| formula | symmetry | observed | functional | remark | net magnetization [Bohr magnetons per atom] |
|---|---|---|---|---|---|
| monoclinic lithium chlorate (LiClO3) | C2/m, monoclinic | - | r2SCAN+rVV10 | - | 0.0 |
| orthorhombic IrBa2 | Cmcm, orthorhombic | - | PBE | - | 0.0 |
| MgNi4As2 | P42/mnm | - | r2SCAN | - | 0.0 |
| defect chalcopyrite cadmium gallium selenide | - | - | HSE06+D3 | - | 0.0 |
| triclinic UCr2O9 | P-1, triclinic | - | r2SCAN+rVV10 | - | 0.0 |
| hexagonal yttrium fluoride (YF3) | P63/mmc, hexagonal | - | r2SCAN | - | 0.0 |
| tetragonal Ir2PaSi2 | I4/mmm, tetragonal | - | r2SCAN | - | 0.0 |
| TbAl2 | Fd-3m | saturation moment per atom 2.987 μB (polycrystal, 2 K, SQUID magnetometry) | BEEF-vdW | 4f moments left out | 0.0 |
| rhombohedral Au2Ca3 | R-3, rhombohedral | - | PBE | - | 0.0 |
| hexagonal RhBa | P63/mmc, hexagonal | - | PBE | - | 0.0 |
| HfNAt | Pmmn | - | r2SCAN+D4 | - | 0.0 |
| tetragonal AlZrSi | I41/amd, tetragonal | - | r2SCAN | - | 0.0 |
| rhombohedral Cu3K3As2 | R-3m, rhombohedral | - | r2SCAN+rVV10 | - | 0.0 |
| orthorhombic Zn3Cs2S4 | Ibam, orthorhombic | - | PBEsol | - | 0.0 |
| orthorhombic Pt2GdBa | Pmn21, orthorhombic | - | r2SCAN | - | 1.8 |
| cubic ScAuBa2O6 | Fm-3m, cubic | - | r2SCAN | - | 0.0 |